crystal; system; experimental value; functional; calculated lowest direct band-gap energy E_dir [eV]
zinc-blende aluminum nitride; -; AlN (F-43m): smallest direct gap 5.93 eV (film, spectroscopic ellipsometry); GW (G0W0@PBE); 5.762
HfPtS2Se2; sheet, +3.2% biaxial strain in its plane; -; PBE0@PBE; 2.527